{"compound": "Am1 N3 Ta1", "space_group": "No. 62", "method": "r2SCAN meta-GGA", "mean atomic volume [Å3/atom]": 12.6}
{"compound": "Co1 O8 Rb1 Ru2", "space_group": "No. 12", "method": "r²SCAN+U", "distance between the nearest ruthenium and oxygen atoms [Å]": 1.73, "distance between the nearest cobalt and oxygen atoms [Å]": 1.99, "distance between the nearest rubidium and oxygen atoms [Å]": 2.95}
{"compound": "Ni1 Se2 Te1", "space_group": "No. 4", "method": "HSE06 hybrid DFT", "calculated min. direct gap [eV]": 1.61, "calculated band gap with SOC [eV]": 1.27, "calculated minimum direct band gap with spin-orbit coupling [eV]": 1.51}
{"compound": "GdTe", "space_group": "Fm-3m", "method": "r²SCAN+rVV10", "average Bader charge of Gd [e]": 1.50, "average Bader charge of Te [e]": -1.50}
{"compound": "MnFe2Sn3", "space_group": "Cmmm", "method": "r2SCAN meta-GGA", "formation energy per atom [eV/atom]": 0.02}
{"compound": "luzonite-type In₀.₂₅Ga₀.₇₅N", "method": "HSE06 hybrid DFT", "calculated min. direct gap [eV]": 2.14, "calculated band gap with SOC [eV]": 2.13, "observed": "In0.25Ga0.75N (alloy, P63mc): band gap = 2.55 eV (film, 105 nm, 295 K, optical transmission)"}
{"compound": "Bi1 Cl8 Mn2", "space_group": "No. 2", "method": "r²SCAN+U+rVV10", "calculated min. direct gap [eV]": 0.08, "calculated band gap with SOC [eV]": 0.08}
{"compound": "In2 Ir1 La6", "space_group": "No. 189", "method": "r2SCAN meta-GGA", "mean atomic volume [Å3/atom]": 32.1}